Calculated properties

r²SCAN run on antifluorite Mg2Ge [Fm-3m] finished: volume = 21.5 A^3/atom
GGA-PBEsol run on CaZnTe2Se8 [I-4], at 4 GPa finished: length of lattice vector a = 6.099 Å, c lattice constant = 15.34 Å, calculated density = 5.775 g cm⁻³, average nearest-neighbor distance ⟨d_NN⟩ = 2.574 Å, ⟨d⟩ from the Zn site to its 8 NNs = 2.761 Å
GGA-PBEsol run on ordered Ta0.5Nb0.5C [P-6m2, No. 187] finished: E_f = -0.23 eV per atom
GGA-PBEsol run on ordered GaSb0.25As0.75 [P-43m, No. 215] finished: empirical Vickers hardness estimate = 5.506 GPa, longitudinal wave speed c_L in a polycrystal = 4.597 km/s, polycrystalline shear wave velocity = 2.617 km/s, θ_D from elastic constants = 298.7 K
r2SCAN+rVV10 run on polar orthorhombic HfO2 [Pca21, No. 29] finished: theoretical bandgap = 4.93 eV [experimental value: HfO2 (monoclinic, P21/c): band gap 6.0 eV (approximate)]
MACE-MPA-0 (machine-learned potential) run on Ti3C2Si [P63/mmc], +1.6% biaxial strain in the (0001) plane finished: energy relative to the unstrained structure = 8.497 meV/atom, direction-averaged in-plane stress σ_ip (positive for tension) = 6.816 GPa
GGA-PBE run on ZnSnO3 [Cm, No. 8] finished: E_f = -1.35 eV per atom
PET-MAD-S 1.6 (machine-learned potential) run on ordered HgS0.6Se0.4 [R3m, No. 160] finished: volume = 27.6 A^3/atom
HSE06@PBE run on H2CdGeO4 [Pm, No. 6], ε_biax = +1% in the (001) plane finished: theoretical smallest direct gap = 3.106 eV
HSE06@PBE run on h-BN [P63/mmc, No. 194], under biaxial strain of +2% in the (0001) plane, other dimensions fixed finished: theoretical bandgap = 4.62 eV [experimental value: unstrained BN (hexagonal, P63/mmc): band gap 6.4 eV (approximate)]
revPBE+D3(BJ) run on ordered Ga0.75Al0.25N [Cm, No. 8], ordered, space group Cm, 33% unlike pairs finished: theoretical bandgap = 2.14 eV [experimental value: Ga0.75Al0.25N (alloy, P63mc): band gap 3.95 eV (film, 106 nm, 300 K, spectroscopic ellipsometry)]
LDA run on zincblende GeC [F-43m, No. 216] (remark: doubtful: it includes the strain energy of another functional's geometry) finished: energy difference ΔE with respect to the P63mc phase = 0.24 meV/atom
GGA-PBEsol run on zincblende CdS, ε_biax = -0.75% in the (110) plane (remark: doubtful) finished: average ε_∞ = 6.467, n_∞ (orientational average) = 2.543 [experimental value: unstrained CdS (hawleyite, F-43m): refractive index 2.5 (at 589 nm); unstrained CdS (zincblende, F-43m): electronic permittivity 5.27]
GGA-PBE run on WTi3O8 [C2/m, No. 12], ε_biax = +1.5% in the (010) plane finished: length of lattice vector a = 9.582 Å, length of lattice vector b = 5.863 Å, c lattice constant = 4.778 Å, calculated density = 5.635 g cm⁻³, average nearest-neighbor distance ⟨d_NN⟩ = 1.978 Å, distance from titanium to the closest atom in its first coordination shell = 1.965 Å
GGA-PBEsol run on collapsed tetragonal CaFe2As2, ε_biax = -0.8% in the (110) plane finished: volume = 15.6 A^3/atom
GGA-PBEsol run on Si3Ge3N8 [R3], +4.5% uniaxial strain along [0001], other dimensions held finished: CBM effective mass = 0.30 m0
PET-OMat-S (machine-learned potential) run on La2NiAlO6 [P4/mmm, No. 123] finished: volume = 11.3 A^3/atom
LDA run on Al3BP4 [P-43m, No. 215] finished: wavenumber of the lowest-lying optical phonon at the Brillouin zone centre (negative if imaginary) = 151.0 1/cm
PET-MAD-S 1.6 (machine-learned potential) run on Sn3S2Se [P-3m1, No. 164] finished: elastic tensor component C44 = 40.77 GPa, Hill-averaged Poisson ratio = 0.282, longitudinal wave speed c_L in a polycrystal = 4.077 km/s, polycrystalline shear wave velocity = 2.246 km/s, θ_D from elastic constants = 252.9 K
revPBE run on TlBiSe2 [R-3m, No. 166], ε_biax = +1% in the (0001) plane finished: volume = 32.3 A^3/atom
PET-OMat-S (machine-learned potential) run on α-Zr, ε_biax = -3% in the (10-10) plane finished: volume = 22.7 A^3/atom [experimental value: unstrained Zr (P63/mmc): volume 23.28 Å³/atom (diffraction)]
GGA-PBE run on NiAs-type CrSb, under uniaxial strain of +1% in the [11-20] direction finished: c lattice constant = 5.868 Å, calculated density = 6.979 g cm⁻³, average nearest-neighbor distance ⟨d_NN⟩ = 2.749 Å, distance from chromium to the closest atom in its first coordination shell = 2.749 Å, distance from Cr to its farthest first-shell neighbor = 2.934 Å, avg. transverse strain ε_T = -0.311 % [experimental value: unstrained CrSb (NiAs type, P63/mmc): a = 4.108, c = 5.44 Å (Cr-rich, alloy with 45.7 at.% Sb); unstrained CrSb (hexagonal, P63/mmc): density 7.11 g/cm³ (298 K)]
TPSS run on Si8C5Ge3 [Pm], at 20 GPa finished: D(E) averaged from about 0.4 eV below to about 0.4 eV above E_F = 0.172 states/eV per atom
HSE run on SnPtS2Se2 [P3m1, No. 156] finished: theoretical smallest direct gap = 1.594 eV